DFT results

Crystal; Symmetry; Theory; Remark; Calculated band gap [eV]; measured
KNaGa₂H₈ (potassium sodium gallium hydride); No. 166; HSE; -; 5.53; -
Tl₂InTaTe₄ (thallium indium tantalum telluride); No. 121; r²SCAN+rVV10; -; 1.33; -
Tl4I3Br; Im-3m; HSE; -; 2.24; -
intermetallic Li₃Sn₂; No. 139; GGA-PBEsol; -; 0.00; -
Be7NbO9F; C2; HSE; -; 3.61; -
NaLaGe (sodium lanthanum germanide); No. 62; HSE; -; 0.00; -
Y₄CdCl₁₂ (yttrium cadmium chloride); No. 12; HSE; -; 1.13; -
Rb₂Ti₂O₅ (rubidium titanium oxide); No. 12; HSE; -; 5.15; -
AlGePo; No. 166; HSE; -; 0.62; -
NaLaRuH6; F-43m; DD-r²SCANH with spin-orbit coupling; -; 4.24; -
hexagonal Li₂O₂; -; HSE; -; 4.68; optical gap 3.0 eV (powder, 295 K, UV/Vis diffuse reflectance)
TlLuSe₂ (thallium lutetium selenide); No. 166; r²SCAN+rVV10; -; 1.20; -
LiMgCl₃ (lithium magnesium chloride); No. 12; r²SCAN+rVV10; -; 6.50; -
InCdPS; No. 31; HSE; -; 1.51; -
MnSrAsF; No. 129; HSE; -; 1.86; -
Cs2CF6; Fm-3m; HSE; -; 7.91; -
CaNb₂O₄ (calcium niobium oxide); No. 57; HSE; -; 2.09; -
monoclinic GeAs; No. 12; r²SCAN+rVV10; -; 0.64; band gap 0.8 eV (monoclinic layered, single crystal, 77 K, scanning tunnelling spectroscopy)
TlNdS₂ (thallium neodymium sulfide); No. 227; r²SCAN; 4f levels left out; 1.58; -
Ag₂BiI₅ (silver bismuth iodide); No. 87; r²SCAN+rVV10; -; 0.68; Ag2BiI5 (alloy, R-3m): band gap 1.82 eV (film, UV-vis absorption)
InAgGeSe₄; No. 82; HSE; -; 1.88; InAgGeSe4 (tetragonal): band gap 1.58 eV
SrCaHg; Pnma; HSE; -; 0.00; -
CsPdH3; P63/mmc; r²SCAN; -; 0.00; -
Hg₅Ca₇O₆Br₁₂; No. 6; DD-r²SCANH with spin-orbit coupling; -; 4.65; -
intermetallic Y₂Ag; No. 140; r²SCAN+rVV10; -; 0.00; -
SrTlSb (strontium thallium antimonide); No. 62; HSE; -; 0.00; -
La₂YS (lanthanum yttrium sulfide); No. 139; r²SCAN; -; 0.00; -
RbNaNb₂O₆ (rubidium sodium niobium oxide); No. 160; DD-r²SCANH with spin-orbit coupling; -; 4.40; -
SnInTeI; No. 31; r²SCAN+rVV10; -; 1.05; -
Si12O23; C2; an optimally tuned hybrid; -; 8.35; -
GaSbO4; Cmmm; HSE; -; 3.16; -
intermetallic Rh₂IrPt₄Cu₂; No. 12; r²SCAN+rVV10; -; 0.00; -